First-principles data

CaPbSnTe3 (space group Imm2), temperature: 300 by DFT-PBEsol => lattice thermal conductivity in its best direction at 300 K by the Boltzmann equation in PBEsol 2.95 W/(m K), mean lattice thermal conductivity with one isotope of each element at 300 K by the Boltzmann equation in PBEsol 1.84 W/(m K), share of the heat-carrying phonons' scattering that is by four-phonon collisions at 300 K by the Boltzmann equation in PBEsol 17.8 %, free path beyond which half of the heat is carried at 300 K by the Boltzmann equation in PBEsol 12.8 nm, lattice thermal conductivity along a at 300 K by the Boltzmann equation in PBEsol 1.33 W/(m K), lattice thermal conductivity along b at 300 K by the Boltzmann equation in PBEsol 2.95 W/(m K)
magnesium monoxide (MgO), temperature: 300 by DFT-PBEsol => lattice thermal conductivity in its best direction at 300 K by the Boltzmann equation in PBEsol 53.65 W/(m K), mean lattice thermal conductivity with one isotope of each element at 300 K by the Boltzmann equation in PBEsol 60.92 W/(m K), share of the heat-carrying phonons' scattering that is by four-phonon collisions at 300 K by the Boltzmann equation in PBEsol 11.6 %, free path beyond which half of the heat is carried at 300 K by the Boltzmann equation in PBEsol 38.0 nm, lattice thermal conductivity along a at 300 K by the Boltzmann equation in PBEsol 53.65 W/(m K), lattice thermal conductivity along b at 300 K by the Boltzmann equation in PBEsol 53.65 W/(m K); vs measured: thermal conductivity 53 W/(m K) (300 K, time-domain thermoreflectance)
CuGaGe2P4 (space group I-4), temperature: 300 by DFT-PBEsol => lattice thermal conductivity in its best direction at 300 K by the Boltzmann equation in PBEsol 53.39 W/(m K), mean lattice thermal conductivity with one isotope of each element at 300 K by the Boltzmann equation in PBEsol 56.74 W/(m K), share of the heat-carrying phonons' scattering that is by four-phonon collisions at 300 K by the Boltzmann equation in PBEsol 13.5 %, free path beyond which half of the heat is carried at 300 K by the Boltzmann equation in PBEsol 437.5 nm, lattice thermal conductivity along a at 300 K by the Boltzmann equation in PBEsol 53.39 W/(m K), lattice thermal conductivity along b at 300 K by the Boltzmann equation in PBEsol 53.39 W/(m K)
alpha-Si3N4 (space group P31c), temperature: 300 by DFT-PBEsol => lattice thermal conductivity in its best direction at 300 K by the Boltzmann equation in PBEsol 140.52 W/(m K), mean lattice thermal conductivity with one isotope of each element at 300 K by the Boltzmann equation in PBEsol 117.77 W/(m K), share of the heat-carrying phonons' scattering that is by four-phonon collisions at 300 K by the Boltzmann equation in PBEsol 1.7 %, free path beyond which half of the heat is carried at 300 K by the Boltzmann equation in PBEsol 517.1 nm, lattice thermal conductivity along a at 300 K by the Boltzmann equation in PBEsol 102.75 W/(m K), lattice thermal conductivity along b at 300 K by the Boltzmann equation in PBEsol 102.75 W/(m K); vs measured: thermal conductivity 59 W/(m K) (300 K)
CuHgInTe3 (space group P2221), temperature: 300 by DFT-PBEsol (remark: without scattering by electrons) => lattice thermal conductivity in its best direction at 300 K by the Boltzmann equation in PBEsol 1.72 W/(m K), mean lattice thermal conductivity with one isotope of each element at 300 K by the Boltzmann equation in PBEsol 1.52 W/(m K), lattice thermal conductivity along a at 300 K by the Boltzmann equation in PBEsol 1.14 W/(m K), lattice thermal conductivity along b at 300 K by the Boltzmann equation in PBEsol 1.70 W/(m K), lattice thermal conductivity along c at 300 K by the Boltzmann equation in PBEsol 1.72 W/(m K)